How well do first-principles methods describe C10H8B2N4F4 (C2/m)?

Volume: experiment: 9.80 Å³/atom (100 K, diffraction); 10.12 Å³/atom (293 K, diffraction) | calculated: r²SCAN+rVV10 9.38 Å³/atom